Crystal & Symmetry & Case & observed & Method & Result \\
\hline
Ag2 Co1 Cu1 In2 & P3m1 & - & - & LDA & magnetic moment per atom 0.17 μ_B/atom \\
Hg1 Pb5 S6 & C2/m & -1.6% biaxial strain in the (001) plane & - & r²SCAN & cell volume per atom 25.4 Å^3/atom \\
RbKMnF6 & F-43m & spins up-up-down-down & - & HSE06 & largest on-site spin moment 2.889 μB \\
Hf4VSSe9 & P3m1 & - & - & PBEsol+DMFT & highest long-lived on-site d-electron moment in the paramagnetic (PM) phase 1.311 μB; largest unscreened (instantaneous) d-shell local moment 2.073 μB; m*/m_band 2.264 \\
Al1 Fe1 Re1 & I4mm & - & - & PBEsol & cell volume per atom 12.5 Å^3/atom \\
Pb7 S1 Se5 Te1 & R3m & - & - & HSE06 & theoretical energy gap 0.83 eV \\
H7 N3 O2 Sn2 & P-1 & - & - & SevenNet-l3i5+D3(BJ) (machine-learned potential) & formation energy per atom -0.05 eV atom⁻¹ \\
WB (tungsten monoboride) & I41/amd & on the lattice of MnB & - & r²SCAN & ⟨dNN⟩ 1.972 Å; average W-site bond length (7 nearest neighbors) 2.190 Å \\
As2 Se4 Sn1 Te1 & P1 & on the lattice of Sb2SnTeSe4 & - & GW (G0W0 from HSE06) & theoretical energy gap 2.00 eV \\
As2Se3 (arsenic triselenide) & C2/m & at 4.5 GPa & As2Se3 (C2/m) at ambient pressure: volume 23.13 Å³/atom (diffraction) & PET-OMAD-S+D3(BJ) (machine-learned potential) & cell volume per atom 19.8 Å^3/atom \\
Ca3 F2 Fe2 O5 & I4/mmm & - & - & r²SCAN & cell volume per atom 12.4 Å^3/atom \\
MnTe (manganese telluride) & F-43m & -0.75% biaxial strain in the (111) plane & unstrained MnTe (NiAs type, P63/mmc): ordered moment 5 μB (for Mn) & PBEsol+SOC & near-Fermi-level density of states (DOS, window half-width ≈ 0.2 eV) 0.629 states/eV per atom; largest on-site spin moment 4.240 μB; magnitude of the largest atomic orbital magnetic moment 0.032 μB \\
AuAg & I41/amd & started as I41/amd & - & EAM (force field) & Voigt–Reuss–Hill shear modulus 34.00 GPa; modulus of elasticity (Hill average) 94.33 GPa; elastic stiffness c11 159.8 GPa; elastic stiffness c12 123.8 GPa; elastic stiffness c13 129.3 GPa; elastic stiffness c33 171.2 GPa \\
Pd9Ni2Te & P4/mmm & - & - & MACE-MPA-0 (machine-learned potential) & Voigt–Reuss–Hill shear modulus 43.07 GPa; modulus of elasticity (Hill average) 117.6 GPa; elastic stiffness c11 187.5 GPa; elastic stiffness c12 121.0 GPa; elastic stiffness c13 129.2 GPa; elastic stiffness c33 171.8 GPa \\
Al1 Mg3 Pt4 & I4/mmm & - & - & r2SCAN+SOC & formation energy per atom -0.94 eV atom⁻¹ \\
Ge2 Na1 S4 Y1 & P2/m & - & - & LDA & conduction-band effective mass 0.57 m_e \\
Pb4 S1 Se2 Te1 & P4mm & - & - & mTASK & theoretical energy gap 1.09 eV \\
Cu2 Mn1 Se4 Y1 & I-42m & - & - & PBEsol+DMFT & highest long-lived on-site d-electron moment in the paramagnetic (PM) phase 4.146 μB; largest unscreened (instantaneous) d-shell local moment 4.236 μB \\
Ag2 Mg2 Sr1 & I4/mmm & - & - & PBEsol & cell volume per atom 24.2 Å^3/atom \\
LuS2 & P21/c & - & - & PBEsol & cell volume per atom 18.4 Å^3/atom \\
Bi1 Sc3 Se2 & Immm & - & - & rSCAN & near-Fermi-level density of states (DOS, window half-width ≈ 0.2 eV) 0.548 states/eV per atom \\
As2 Ba2 Mg1 & Ibam & - & - & HSE06 & formation energy per atom -1.22 eV atom⁻¹ \\
VTa2Se4 & C2/m & - & - & PET-OMat-S (machine-learned potential) & Voigt–Reuss–Hill shear modulus 51.02 GPa; modulus of elasticity (Hill average) 126.3 GPa; VRH Poisson's ratio 0.238; polycrystalline P-wave velocity 4.101 km s⁻¹; transverse sound velocity vt of the polycrystalline aggregate 2.405 km s⁻¹; elastic Debye temperature θD 294.4 K \\
Cu1 Te4 Ti2 & C2/m & - & - & HSE06 & near-Fermi-level density of states (DOS, window half-width ≈ 0.2 eV) 0.506 states/eV per atom; Voigt–Reuss–Hill shear modulus 27.28 GPa; modulus of elasticity (Hill average) 69.52 GPa; VRH Poisson's ratio 0.274; polycrystalline P-wave velocity 3.644 km s⁻¹; transverse sound velocity vt of the polycrystalline aggregate 2.033 km s⁻¹ \\
CuAlS2 & Pmn21 & - & CuAlS2 (chalcopyrite, I-42d): density 3.47 g/cm³ & PBEsol & density 3.529 g/cm3; ⟨dNN⟩ 2.222 Å; a 3.755 Å; length of lattice vector b 7.394 Å; c-axis lattice parameter 5.242 Å; average S-site bond length (4 nearest neighbors) 2.281 Å \\
Ir5 Mo1 Nb1 Ru1 & Pmm2 & - & - & PBEsol & formation energy per atom -0.42 eV atom⁻¹ \\
Al3 Cu2 Ir1 Mn3 & P-62m & at 12 GPa & - & PBEsol+DMFT & theoretical energy gap 0.00 eV \\
XeF2 & Fm-3m & - & - & r2SCAN+D4 & cell volume per atom 20.0 Å^3/atom \\
Pt1 Ta2 Te6 & C2/m & on the lattice of PtV2Te6 & - & r²SCAN & theoretical energy gap 0.00 eV \\
Co2 Mo1 Ni1 Si5 & Cm & +0.5% uniaxial strain along [001] & - & PBEsol & near-Fermi-level density of states (DOS, window half-width ≈ 0.2 eV) 0.169 states/eV per atom; energy relative to the unstrained structure 0.246 meV/atom; applied uniaxial stress (σ > 0 for tension) 1.198 GPa \\
Mn2Fe3Ni3 & R-3m & - & - & MEAM (force field) & frequency of the lowest Γ-point optical mode (negative values denote imaginary frequencies) 42.54 cm-1 \\
Ga4 P3 Sb1 & P63mc & - & - & LAK & cell volume per atom 23.1 Å^3/atom \\